Simulation summary

1. SrMgGa (C2/m): r2SCAN meta-GGA shortest Ga–Ga distance 2.64 Å, minimum Mg–Ga interatomic distance 2.84 Å, minimum Sr–Ga interatomic distance 3.36 Å
2. Sr3SeO6 (Cc): r2SCAN meta-GGA splitting of the top two valence bands 0.00 eV
3. Ba₂MgAu₃As₄ (P-4m2, tetragonal): r2SCAN meta-GGA principal component of the electric field gradient at the barium site 2.16 ×10²¹ V/m², EFG asymmetry (Ba) 0.89, Ba quadrupolar coupling constant CQ (absolute value) 12.3 MHz, highest zero-field quadrupole resonance frequency of the Ba nuclei 6.93 MHz, principal component of the electric field gradient at the magnesium site -0.04 ×10²¹ V/m²
4. Nb₂CuGa (P4/mmm, tetragonal): r2SCAN meta-GGA number of electrons in occupied 4p states per Ga atom 2.4, occupied Ga 4p band center relative to the Fermi level -3.11 eV
5. FePt6Cu5 (Immm): r2SCAN meta-GGA ΔEf -0.22 eV/atom
6. SrPtAuBi2 (P21/m): r²SCAN+rVV10 mean Bader charge on strontium atoms 1.46 e, mean Bader charge on platinum atoms -1.17 e, mean Bader charge on gold atoms -0.68 e, mean Bader charge on bismuth atoms 0.20 e
7. Mg₂MnCr₃S₈ (R-3m, rhombohedral): HSE06 hybrid DFT computed Eg 0.00 eV
8. Ni₂P₂Se₃S₃ (P1, triclinic): HSE06 hybrid DFT computed Eg 2.66 eV
9. Mg₅PtIn (P4/mmm, tetragonal): r2SCAN meta-GGA G 32.8 GPa, Young's modulus E 82.7 GPa, Poisson's ratio σ 0.26, D_calc 4.88 g cm⁻³, modulus of hydrostatic compression 56.9 GPa, universal anisotropy 0.83
10. Mg₂Au₉Zn₃ (C222, orthorhombic): r2SCAN meta-GGA principal component of the electric field gradient at the magnesium site 1.38 ×10²¹ V/m², EFG asymmetry (Mg) 0.05, Mg quadrupolar coupling constant CQ (absolute value) 6.65 MHz, highest zero-field quadrupole resonance frequency of the Mg nuclei 1.99 MHz
11. CsTmZnS₃ (Cmcm, orthorhombic): r²SCAN+rVV10 electron DOS effective mass 0.84 m₀, CB effective density of states at 300 K 1.9e+19 per cm³, energy separation to the next conduction band 0.30 eV, effective mass of holes 0.87 m₀, mdh* 1.5 m₀, valence band effective density of states Nv at 300 K 4.8e+19 per cm³
12. BaMnSiSe4 (P21/m): r²SCAN+rVV10 mean Bader charge on barium atoms 1.49 e, mean Bader charge on manganese atoms 1.18 e, mean Bader charge on silicon atoms 2.24 e, mean Bader charge on selenium atoms -1.23 e
13. CoIr (P2/m, monoclinic): r2SCAN meta-GGA total magnetic moment per atom 0.00 Bohr magnetons per atom
14. mertieite-II (Pd₈Sb₃), 121Sb Mössbauer effect: r2SCAN meta-GGA average isomer shift relative to InSb 1.95 mm/s
15. NbPd₁₅Zn₄ (P4/mmm, tetragonal): r2SCAN meta-GGA mean Bader charge on niobium atoms 1.56 e, mean Bader charge on palladium atoms -0.25 e, mean Bader charge on zinc atoms 0.56 e
16. C8H6Br2Cu2N4 (P21/c): r²SCAN+rVV10 single-crystal elastic constant C46 -5.4 GPa
17. CaZnSn (P63/mmc): r2SCAN meta-GGA minimum Zn–Sn interatomic distance 2.62 Å, minimum Ca–Zn interatomic distance 3.36 Å
18. NaMn(SO₄)₂ (C2/m, monoclinic): r²SCAN+U mean Bader charge on sodium atoms 0.92 e, mean Bader charge on manganese atoms 1.98 e, mean Bader charge on sulfur atoms 4.10 e, mean Bader charge on oxygen atoms -1.39 e
19. ReO3-type scandium fluoride: r2SCAN meta-GGA atomic volume 16.4 A^3/atom; vs experimental value: volume = 16.15 Å³/atom (300 K, diffraction)
20. Ta5Ge3B (P63/mcm): r2SCAN meta-GGA single-crystal elastic constant C11 400 GPa, single-crystal elastic constant C12 142 GPa, single-crystal elastic constant C13 130 GPa, single-crystal elastic constant C33 361 GPa, single-crystal elastic constant C44 117 GPa
21. La3Te5 (P63/mcm): r²SCAN+rVV10 atomic volume 32.7 A^3/atom
22. BaLa₂BeO₅ (P2₁/c, monoclinic): r²SCAN shifted to the HSE06 gap RI (long-wavelength limit) 2.02, ε∞ 4.10, refractive index n (λ = 589 nm) 2.06, long-wavelength birefringence 0.035, optical birefringence at 589 nm 0.037, Abbe number (νd) 41
23. Na₅CuO₂(OH)₂ (Pnma, orthorhombic): r2SCAN meta-GGA mean Bader charge on sodium atoms 0.85 e, mean Bader charge on copper atoms 0.34 e, mean Bader charge on oxygen atoms -1.40 e, mean Bader charge on hydrogen atoms 0.49 e
24. MgNiRh₂C (P4/mmm, tetragonal): r2SCAN meta-GGA atomic volume 12.3 A^3/atom